We ran GGA-PBEsol on hexagonal zinc monosulfide (ZnS) (P63mc, No. 186) (biaxially strained by +3% in the (0001) plane) (remark: without LO-TO splitting) and found that its top optical phonon is 329 cm-1. Experimentally, unstrained ZnS (F-43m) has a highest zone-centre phonon of 277 cm⁻¹ (Raman scattering at room temperature).
We ran SevenNet-l3i5 (machine-learned potential) on NiCuGaAl (F-43m) (remark: without LO-TO splitting) and found that its top optical phonon is 279 cm-1.
When tetragonal BiLaO2Se (I4mm, No. 107) (cell parameters taken from LaBiO2Te) is calculated with GGA-PBEsol (remark: without LO-TO splitting), the top optical phonon is 396 cm-1.
When rhombohedral Al4AsInP4 (R3m, No. 160) (under uniaxial strain of -2% in the [1-100] direction) is calculated with GGA-PBEsol (remark: without LO-TO splitting), the top optical phonon is 463 cm-1.
We ran GGA-PBEsol on orthorhombic Au2ClCs3 (Immm, No. 71) (remark: without LO-TO splitting) and found that its top optical phonon is 109 cm-1.
We ran GGA-PBEsol on rhombohedral NaH3N3C3O3Cl (R3m, No. 160) (biaxially strained by -2.25% in the (0001) plane) (remark: without LO-TO splitting) and found that its top optical phonon is 3090 cm-1.
When tetragonal ordered Hg0.2Zn0.8Te (I-4m2, No. 119) (under +1.2% shear between [100] and [001]) is calculated with Stillinger-Weber (force field) (remark: without LO-TO splitting), the top optical phonon is 276 cm-1.
When rhombohedral NiSi4Ta (R-3m, No. 166) is calculated with r²SCAN (remark: without LO-TO splitting), the top optical phonon is 423 cm-1.
When Bi2OS2 (P4/nmm) is calculated with r2SCAN+D3(BJ) (remark: without LO-TO splitting), the top optical phonon is 484 cm-1.
We ran GGA-PBEsol on tetragonal CuH2Zr2 (I4/mmm, No. 139) (remark: without LO-TO splitting) and found that its top optical phonon is 1170 cm-1.
When Ti5S2Se6Te2 (P3m1) (+2% biaxial strain in the (0001) plane, other dimensions held) is calculated with r2SCAN+rVV10 (remark: without LO-TO splitting), the top optical phonon is 346 cm-1.
We ran LDA on trigonal palladium(IV) oxide (PdO2) (P-3m1, No. 164) (remark: doubtful: it relaxed to a cell whose proportions differ from the given one's by over 8%; without LO-TO splitting) and found that its top optical phonon is 590 cm-1.
We ran r²SCAN on SbTe3 (P4/mmm) (remark: without LO-TO splitting) and found that its top optical phonon is 150 cm-1.
When cubic GaIr2V (Fm-3m, No. 225) is calculated with PET-OMat-S (machine-learned potential) (remark: without LO-TO splitting), the top optical phonon is 201 cm-1.
We ran r²SCAN on cubic Fe2MnSi (Fm-3m, No. 225) (biaxially strained by +1.6% in the (110) plane, cell otherwise fixed) (remark: doubtful; without LO-TO splitting) and found that its top optical phonon is 353 cm-1.
We ran r²SCAN on Re3N (P-6m2) (remark: without LO-TO splitting) and found that its top optical phonon is 524 cm-1.
When AgF (P63/mmc) (+1.2% biaxial strain in the (0001) plane) is calculated with r²SCAN (remark: without LO-TO splitting), the top optical phonon is 337 cm-1.
We ran r²SCAN on trigonal AlAs2In5P4 (P3m1, No. 156) (cell parameters taken from In5AlP4Sb2) (remark: without LO-TO splitting) and found that its top optical phonon is 400 cm-1.
We ran r2SCAN+D3(BJ) on Li2RuCl6 (R-3) (remark: doubtful: the run may have ended in a false, metastable or unconverged electronic or spin state; without LO-TO splitting) and found that its top optical phonon is 353 cm-1.
We ran SevenNet-l3i5 (machine-learned potential) on HfCoZn (Cmcm) (+0.75% uniaxial strain along [100]) (remark: without LO-TO splitting) and found that its top optical phonon is 246 cm-1.
We ran GGA-PBEsol on CaYCu2Ge2 (P-3m1) (remark: without LO-TO splitting) and found that its top optical phonon is 229 cm-1.
We ran r²SCAN on tetragonal CuPt4 (I4/m, No. 87) (biaxially strained by -0.8% in the (001) plane) (remark: without LO-TO splitting) and found that its top optical phonon is 185 cm-1.
We ran HSE on orthorhombic AlGaMgO4 (Imma, No. 74) (remark: without LO-TO splitting) and found that its top optical phonon is 739 cm-1.
We ran PET-OMat-S (machine-learned potential) on tetragonal AgBaGa (P4/nmm, No. 129) (remark: without LO-TO splitting) and found that its top optical phonon is 134 cm-1.
When trigonal AsGa6N2P3 (P3m1, No. 156) is calculated with GGA-PBEsol (remark: without LO-TO splitting), the top optical phonon is 599 cm-1.
We ran r²SCAN on monoclinic MoNb3W2 (P2/m, No. 10) (remark: without LO-TO splitting) and found that its top optical phonon is 244 cm-1.
When Ag2NaAsSe4 (I-4) (on the lattice of Ag2CuAsSe4) is calculated with r²SCAN (remark: without LO-TO splitting), the top optical phonon is 293 cm-1.
We ran r²SCAN on SrCuGe (P63/mmc) (+1.6% biaxial strain in the (11-20) plane, other dimensions held) (remark: without LO-TO splitting) and found that its top optical phonon is 214 cm-1.
We ran r²SCAN on rhombohedral Al4As2InSb3 (R3m, No. 160) (remark: without LO-TO splitting) and found that its top optical phonon is 365 cm-1.
When orthorhombic beryllium silicon nitride (under 10 GPa) is calculated with GGA-PBEsol (remark: without LO-TO splitting), the top optical phonon is 963 cm-1.
When monoclinic O4WZr (Pc, No. 7) is calculated with PET-OMat-S (machine-learned potential) (remark: without LO-TO splitting), the top optical phonon is 727 cm-1.
When ZrSe2Br2 (C2/m) is calculated with HSE06+D3 (remark: without LO-TO splitting), the top optical phonon is 334 cm-1.